According to TM, the (100) surface of Co3Pd (I4/mmm) (3.6 Å film) has a density of states within about 0.2 eV of the Fermi level of 1.020 states/eV per atom, a spin polarisation near the Fermi level of -65.43 % and a largest spin moment on one atom of 1.985 μB. At the DFT (r2SCAN) level, In substituting for Cd (next to 2 S and 2 Se) in Cd5ZnS4Se2 (Pmm2) (1 in 20) shows a substitution energy of 0.95 eV. At the vdW-DF3-opt1 level, Hf6N2O (P-31m) shows a density of states within about 0.4 eV of the Fermi level of 0.656 states/eV per atom. According to SG4, a (11-20) slab of Sr2PdAl (R3m) (13.1 Å film) has a density of states within about 0.2 eV of the Fermi level of 0.860 states/eV per atom. According to DFT (r2SCAN), a (11-20) slab of SrLaAsS (R3m) (4.3 Å film) has an electron affinity of 2.05 eV. At the r2SCAN+rVV10 level, a (11-20) slab of SrAuAs (P-6m2) (11.0 Å film) shows a density of states within about 0.2 eV of the Fermi level of 0.166 states/eV per atom. According to BEEF-vdW, neutral antisite Ga on the Pt sublattice (site 2 of 3) in La2ScPt4Ga3 (P-4m2) (30-atom cell, from the pure elements) (remark: doubtful: it includes the strain energy of another functional's geometry) has a formation energy of 0.93 eV. At the HISS level, FePd4Pt4 (C2/m) shows a computed band gap of 0.00 eV. According to DFT-LDA, Sc4GeBiTe2 (P2/m) has a density of states within about 0.4 eV of the Fermi level of 0.409 states/eV per atom. At the DFT (r2SCAN) level, neutral antisite Ga on the Sc sublattice in ScInGa2N4 (C2/m) (32-atom cell) shows a mean outward shift of the defect site's first shell of neighbours of -0.070 Å and a largest shift of a host atom of 0.085 Å. According to HISS, the (100) surface of Cs2SnBr4I2 (I4/mmm) (4.0 Å film) has a computed band gap of 2.98 eV. In experiments on Cs2SnBr4I2 (alloy, Fm-3m), the optical gap is 1.63 eV (film, UV-vis-NIR absorption edge). At the DFT (r2SCAN) level, a neutral missing Ge atom (next to 5 Ge, 4 Hf and 1 Ta) in Hf2TaGe6 (C222) (36-atom cell) shows a mean outward shift of the defect site's first shell of neighbours of -0.021 Å and a largest shift of a host atom of 0.261 Å. At the DFT (r2SCAN) level, the (100) surface of HfZr2Cr2N5 (C2/m) (10.4 Å film) shows a density of states within about 0.2 eV of the Fermi level of 0.252 states/eV per atom and a spin polarisation near the Fermi level of 10.21 %. According to hybrid DFT (HSE06), a neutral missing Si atom (site 2 of 3) in La2Ni3AgSi4 (P-4m2) (30-atom cell, from the pure elements) (remark: doubtful: it includes the strain energy of another functional's geometry) has a formation energy of 2.48 eV. According to DFT (PBEsol), Sc3As2Se (Immm) has a lowest optical phonon at the zone centre (negative if imaginary) of 106.6 cm⁻¹. According to hybrid DFT (HSE06), a (010) slab of BaSn5Te6 (C2/m) (20.4 Å film) has an electron affinity of 4.32 eV. According to r2SCAN+rVV10, Fe2Ru3CoAl6 (Amm2) (remark: doubtful: it includes the strain energy of another functional's geometry) has an energy of mixing from Fe5CoAl6 and Ru5CoAl6 in the Cmmm structure of -25.72 meV/atom. According to hybrid DFT (HSE06), a (001) slab of KGaH2 (Cmcm) (13.5 Å film) (remark: doubtful: it includes the strain energy of another functional's geometry) has a surface energy of 0.63 J/m2. According to hybrid DFT (HSE06), a Fe-for-Mn substitution in MnZnGa2 (P4/mmm) (1 in 8) has a substitution energy of 0.50 eV. According to hybrid DFT (HSE06), a (010) slab of CuBSe2 (Pna21) (11.0 Å film) has a mean distance to the nearest neighbour of 2.105 Å, a distance between the film's outermost nuclei of 10.23 Å and a shortest distance between two atoms of 1.912 Å. According to DFT-LDA, a neutral missing Te atom (5-fold site) in Y2PbTe4 (P-1) (35-atom cell, from the pure elements) (remark: doubtful: it includes the strain energy of another functional's geometry) has a formation energy of 2.99 eV. According to DFT (PBEsol), Mg5HfAg4 (P4/mmm) has a formation energy of -0.15 eV/atom. According to DFT (r2SCAN), TaV2Ni (Ama2) has a volume of 13.8 Å³/atom. According to rVV10, tetragonal antiperovskite Li2HOCl has a formation energy of -1.81 eV/atom. At the DFT-LDA level, a (100) slab of Ca4YSe5 (I4/m) (9.2 Å film) (remark: doubtful: it includes the strain energy of another functional's geometry) shows a surface energy of 0.85 J/m2. At the DFT (r2SCAN) level, a Ta-for-Y substitution in fergusonite-type yttrium orthovanadate (1 in 4) shows a net spin moment of the cell of 2 μB and a largest spin moment on one atom of 0.891 μB. According to SevenNet-0+D3(BJ) (machine-learned potential), a neutral Cu vacancy in KCuHfS3 (Cmcm) (36-atom cell, from the pure elements) has a formation energy of 0.61 eV. According to DFT-LDA, a sheet of ScTaS4 (P2/m) (3 layers) has an ionization energy of 6.24 eV. According to HSE12s, TaMo7Ga4C4 (P-6m2) (middle pair) has a density of states within about 0.4 eV of the Fermi level of 0.460 states/eV per atom. At the DFT (r2SCAN) level, Os substituting for Ru (site 1 of 3) in Sc6Ru5Fe (C2/m) (1 in 10) shows a substitution energy of 0.33 eV. At the DFT-LDA level, the (100) surface of Cs2TlCl5 (I4mm) (7.7 Å film) (remark: doubtful: it includes the strain energy of another functional's geometry) shows a surface energy of 0.16 J/m2. At the SCAN level, Cu4Mg2SiGeSe3S5 (Cm) (remark: doubtful: it includes the strain energy of another functional's geometry) shows a formation energy of -0.70 eV/atom.